DFT results

When BaCa2MgSi2O8 (P-3) is measured, the volume is 12.38 Å³/atom (diffraction). Within HSE06 hybrid DFT, BaCa2MgSi2O8 (P-3, No. 147) is found to have a V/N of 12 Å³ per atom.
Measurements on BiTe (P-3m1) find a volume of 33.94 Å³/atom (diffraction). Within vdW-DF-cx, tsumoite (BiTe) is found to have a V/N of 34 Å³ per atom.
GaAlSb2 (P-4m2, No. 115) was studied in HSE06+D3, where its V/N equals 28 Å³ per atom.
Within r2SCAN meta-GGA, Al4Zr16CN12 (P63mc) (no spin) is found to have a V/N of 14 Å³ per atom.